According to PBE+D3(BJ), an isolated sheet of ordered SnSe1.25S0.75 in Cm (2-layer stack) has a cleavage energy of 0.37 J/m2.

According to PBEsol, Li3PS4 in I-42m has a lattice constant a of 5.547 Å, a lattice constant c of 9.959 Å, a density of 1.952 g/cm³, a mean distance to the nearest neighbour of 2.194 Å and a shortest distance between two atoms of 2.054 Å.

According to LDA, selenium-site arsenic in CsPt2Se3 in R-3m (substituted fraction x = 1/12) has a computed widest gap near the Fermi level of 0.305 eV and a computed gap between filled and empty levels of 0.000 eV.

When WSi2 (I4/mmm) is measured, the formation enthalpy is -92 kJ/mol (MoSi2-type, C11b, 298 K). According to PBE, alpha-WSi2 (remark: doubtful: it includes the strain energy of another functional's geometry) has an energy of formation of -0.33 eV/atom.

According to AM05, LaCuSb2 in P4/nmm has a density of states within about 0.4 eV of the Fermi level of 0.287 states/eV per atom.

At the PBEsol level, ordered Sn2.5Ge0.5N4 in Pm shows a volume of 15.6 Å³/atom.

At the LDA level, the (11-20) surface of La2GaAlO6 in R-3 (d_slab = 8.1 Å) shows a surface energy of 1.43 J/m2.

According to r2SCAN+D4, rock-salt InN has a density of states within about 0.4 eV of the Fermi level of 0.006 states/eV per atom.

According to r2SCAN, PbSiCSn in Cm has an energy of formation of 0.55 eV/atom.

At the vdW-DF-C09 level, a neutral vacancy on the indium sublattice (site 1 of 2) in In2GaSb3 in P3m1 (24-site supercell) shows a density of states within about 0.4 eV of the Fermi level of 0.351 states/eV per atom.

According to PET-OMat-S (machine-learned potential), the (111) surface of Nb3Sn in Pm-3m (d_slab = 4.8 Å) has a surface energy of 1.51 J/m2.

According to LDA, Ga2AlP2As in P3m1 has an energy of formation of -0.42 eV/atom.

According to rigid-ion Morse (force field), ordered Si0.25Ge0.75O2 in P2 has a volume of 9.1 Å³/atom.

At the EAM (force field) level, the (110) surface of CoNi2Cu in P4mm (d_slab = 5.3 Å) shows a surface energy of 1.83 J/m2.

According to rev-vdW-DF2, TaSeTe in P-6m2 has a lattice constant a of 3.541 Å and a lattice constant c of 13.49 Å.

According to non-SCC DFTB+LJ (tight binding), an isolated sheet of 3R-MoS2 in R3m (3-layer stack) has a computed band gap of 1.88 eV.

According to SCAN, TaMoS2Se2 in P3m1 has a density of states within about 0.4 eV of the Fermi level of 0.342 states/eV per atom.

Experiment gives NaInTe2 (I4/mcm) a volume of 31.53 Å³/atom (diffraction). According to r2SCAN, NaInTe2 in I4/mcm has a volume of 31.7 Å³/atom.

At the r2SCAN level, the (111) surface of L12 AuTi3 (d_slab = 7.0 Å) shows a work function of 4.37 eV.

In experiments on Ta2O5 (phase not stated), the band gap is 4.2 eV (300 K). According to r2SCAN+rVV10, Ta2O5 in Pmmn has a computed widest gap near the Fermi level of 2.679 eV and a computed gap between filled and empty levels of 2.679 eV.

According to PBEsol, the (010) surface of GaBO2S in Ima2 (d_slab = 13.5 Å) has an ionization energy of 6.26 eV.

At the PBEsol level, silver-site palladium (site 2 of 3) in AuAg5 in P-3m1 (substituted fraction x = 1/20) (remark: doubtful) shows a density of states within about 0.4 eV of the Fermi level of 0.261 states/eV per atom.

At the PBEsol level, Ga2Al2SiO8 in C2/m shows a lowest optical phonon at the zone centre (negative if imaginary) of 156.5 cm⁻¹.

At the r2SCAN+rVV10 level, a sheet of C in R-3m (1 layer) shows a cleavage energy of 0.33 J/m2.

According to PBE, a neutral vacancy on the aluminum sublattice (14-fold site) in Ru2CoAl3 in Cmmm (24-site supercell) (remark: doubtful) has a density of states within about 0.4 eV of the Fermi level of 0.849 states/eV per atom.

At the PBEsol level, antimony-site bismuth in skutterudite FeSb3 (substituted fraction x = 1/24) shows a lattice constant a of 9.059 Å, a mean distance from the doped site to its 2 nearest neighbours of 2.574 Å and a change in volume per atom of 0.557 %.

According to r2SCAN, cadmium-site manganese (next to 4 S) in ordered CdS0.75Se0.25 in Pmm2 (substituted fraction x = 1/16) has a lattice constant a of 4.188 Å, a lattice constant b of 8.383 Å, a lattice constant c of 5.914 Å, a mean distance from the doped site to its 4 nearest neighbours of 2.437 Å and a change in volume per atom of -0.969 %.

Experiment gives FeSe (P4/nmm) a work function of 5.05 eV (on the (001) face, by laser photoemission, on a cleaved crystal). At the PBE level, the (10-10) surface of FeSe in P63mc (d_slab = 10.1 Å) (remark: not the ground state) shows a work function of 5.04 eV.

According to LDA, the (100) surface of Cd2ZnS2Se in I-4m2 (d_slab = 8.1 Å) (remark: doubtful: it includes the strain energy of another functional's geometry) has a surface energy of 0.49 J/m2.

At the PBEsol level, Ti3Co3SiGe2 in P-6 shows an energy of formation of -0.73 eV/atom.

At the r2SCAN level, the (11-20) surface of K2PtC2 in P-3m1 (d_slab = 5.2 Å) shows a surface energy of 0.32 J/m2.

At the PBE level, aluminum-site silicon in TaAlB4 in Pmmm (substituted fraction x = 1/4) shows a density of states within about 0.4 eV of the Fermi level of 0.200 states/eV per atom.